Simulation summary

We ran r2SCAN on Na2CO3 (P63/mmc) (+3% biaxial strain in the (0001) plane) and found that its calculated smallest direct gap is 3.822 eV. When Cd1 S2 Zn1 (P3m1) (+3% biaxial strain in the (11-20) plane) is calculated with GLLB-SC, the calculated smallest direct gap is 2.277 eV. We ran HSE06@PBE on B2 Ge1 O6 Pb1 (R-3) and found that its calculated smallest direct gap is 5.647 eV. We ran HSE06@PBE on a sheet of GeSb2Te4 and found that its calculated smallest direct gap is 0.899 eV. When Cd1 Te2 Zn1 (P-4m2) is calculated with GW (G0W0 from PBEsol), the calculated smallest direct gap is 1.637 eV. When Al1 F1 H2 (P4/mmm) is calculated with PBEsol, the calculated smallest direct gap is 3.797 eV. Experiment gives GaAs (zincblende, F-43m) a band gap of 1.42 eV (297 K, earlier measurement quoted from literature). We ran GW (G0W0 from PBE) on wurtzite gallium arsenide and found that its calculated smallest direct gap is 1.279 eV. When perovskite-type rubidium niobate (Amm2) is calculated with HSEsol, the calculated smallest direct gap is 4.361 eV. As measured, Li2La2Ti3O10 (I4/mmm) has a band gap of 3.64 eV (powder). We ran HSE06 on Ruddlesden–Popper Li2La2Ti3O10 and found that its calculated smallest direct gap is 3.747 eV. When Si1 Sn1 (F-43m) is calculated with MS2, the calculated smallest direct gap is 1.321 eV. We ran HSE06 on GeSi3O8 (C2/m) (+1.5% biaxial strain in the (010) plane) and found that its calculated smallest direct gap is 5.417 eV. As measured, PbS0.5Se0.5 (alloy, Fm-3m) has a band gap of 0.33 eV (300 K). We ran HSE06@PBE on Pb2 S1 Se1 (P4/mmm) and found that its calculated smallest direct gap is 0.701 eV. We ran HSE06@PBE on Cd1 Ge2 Mg1 O6 (R3) (on the lattice of MgCdSn2O6) and found that its calculated smallest direct gap is 2.672 eV. In the lab, unstrained Si3N4 (P31c) shows an optical gap of 5.6 eV (powder, diffuse reflectance edge). We ran GFN1-xTB (tight binding) on α-silicon nitride (+1.5% biaxial strain in the (0001) plane) and found that its calculated smallest direct gap is 4.936 eV. We ran GW (G0W0 from PBEsol) on Sc3AlN4 (P3m1) (on the lattice of In3AlN4) and found that its calculated smallest direct gap is 4.229 eV. In the lab, BN (hexagonal (layered), P63/mmc) shows a smallest direct gap of 6.42 eV (film, 300 K, photocurrent excitation spectroscopy). We ran PBE0@PBE on hexagonal boron nitride (-1% uniaxial strain along [11-20]) (remark: doubtful: the step to a band edge, which was taken from another method's bands, may not hold here) and found that its calculated smallest direct gap is 5.582 eV. When Cd1 O8 Sc4 Zn1 (F-43m) (at 20 GPa) is calculated with PBEsol0, the calculated smallest direct gap is 5.787 eV. When BaTiO3 (Pm-3m) is measured, the band gap is 3.41 eV (thermal gap from high-temperature equilibrium conductivity (above 600 C), conductivity minimum vs PO2). When cubic BaTiO3 (Pm-3m) is calculated with WC, the calculated smallest direct gap is 1.886 eV. We ran LDA on titanium tetrabromide (C2/c) (+1.2% biaxial strain in the (001) plane) and found that its calculated smallest direct gap is 1.758 eV. We ran GW (G0W0 from PBE) on K2Ca2AsP (P4mm) and found that its calculated smallest direct gap is 2.133 eV. We ran HSE06@PBE on S10 Sn4 Zr1 (P-3m1) (+1.6% biaxial strain in the (0001) plane) and found that its calculated smallest direct gap is 2.250 eV. We ran r²SCAN+rVV10 on Bi1 Sb1 Se1 Te2 (R3m) and found that its calculated smallest direct gap is 0.339 eV. When zinc silicon nitride (R3m) is calculated with PBE+D3, the calculated smallest direct gap is 0.740 eV. When Al2 As1 B1 N4 (Cm) is calculated with HSE06@PBE, the calculated smallest direct gap is 2.803 eV.